Ag2In (Pnma) was studied in DFT (r2SCAN), where its calculated electronic band gap equals 0.00 eV. Within DFT (r2SCAN), a (110)-oriented surface of Ti-Nb-V compound TiNbV (P4/nmm) (6.7 Å slab) is found to have an average nearest-neighbour interatomic distance of 2.571 Å, a geometric slab thickness excluding atomic radii of 4.579 Å and a shortest interatomic distance of 2.390 Å. The (110) surface of Tl2Pb2Se3 (C2/m) (8.2 Å film) was studied in DFT (PBEsol), where its E_vac − E_VBM equals 4.63 eV. Within hybrid DFT (HSE06), fluorine replacing oxygen (FO) in a sheet of H2P2ZrO6 (substituted fraction x = 1/18) (remark: doubtful) is found to have an EA of 1.23 eV. Within r2SCAN+SOC, a neutral gallium-on-aluminum antisite (GaAl) (site 2 of 2) in Ga2Al2AsSb3 (P3m1) (cell size N_atoms = 32) is found to have a N(E) within ~0.4 eV of EF of 0.034 states/eV per atom. A (010)-oriented surface of iron bismuth tin oxide (FeBi2SnO6) (P21/c) (12.0 Å slab) was studied in HSE12s, where its net magnetic moment μ equals 0.40 μB/atom. A neutral Ag-on-Cu antisite (next to 2 Ag, 6 Cu and 4 Pd) in Pd2AgCu5 (I4/mmm) (32-atom cell, from the pure elements) was studied in AM05 (remark: doubtful: it includes the strain energy of another functional's geometry), where its E_form equals 0.19 eV. Within MS-PBEl, zirconium titanium vanadium germanide (ZrTiV4Ge4) (P4/m) (remark: doubtful: it includes the strain energy of another functional's geometry) is found to have an energy relative to the composition-weighted average of TiV2Ge2 and ZrV2Ge2 in their P4/mbm forms of 4.386 meV atom⁻¹. Within hybrid DFT (HSE06), the (110) surface of Cs2AgFeCl6 (Fm-3m) (14.3 Å film) (remark: not the ground state) is found to have a calculated electronic band gap of 2.20 eV. Experiment gives bulk Cs2AgFeCl6 (cubic double perovskite, Fm-3m) a band gap of 1.6 eV (UV-Vis diffuse reflectance). Within PBEsol+SOC, ScTiCo2 (P4/mmm) is found to have a net magnetic moment μ of 0.27 μB/atom. A (010)-oriented surface of calcium zirconium oxide (CaZrO3) (Cmcm) (10.3 Å slab) was studied in r2SCAN+D3(BJ), where its E_vac − E_VBM equals 3.24 eV. Within hybrid DFT (HSE06), the (10-10) surface of MgYAl4 (P-3m1) (4.8 Å film) is found to have a calculated electronic band gap of 0.00 eV.